| Crystal | Space group | Method | Computed electronic band gap [eV] | lab value |
|---|---|---|---|---|
| Lu$_{2}$O$_{3}$ | R$\bar{3}$ | r2SCAN+rVV10 | 4.19 | Lu2O3 (Ia-3): band gap 5.5 eV (optical edge) |